Cs2KAgF6 (Fm-3m): calculated and measured properties

Volume: calculated: MS-B86bl 21.6 Å³/atom; OFR2 19.05 Å³/atom; PET-MAD-S 1.6 (machine-learned potential) 19.74 Å³/atom; WC 19.37 Å³/atom; PBE 20.79 Å³/atom; SevenNet-0 (machine-learned potential) 20.94 Å³/atom; HSE06 20.1 Å³/atom; PBEsol 19.29 Å³/atom; HSEsol 19.04 Å³/atom; MACE-MPA-0 (machine-learned potential) 21.22 Å³/atom; r²SCAN 19.53 Å³/atom; r2SCAN+rVV10 19.03 Å³/atom; PBE+D4 20.42 Å³/atom | measured: 19.31 Å³/atom (diffraction)
Lattice constant a: calculated: r²SCAN 9.206 Å; PBEsol 9.166 Å | measured: 9.175 Å (cubic)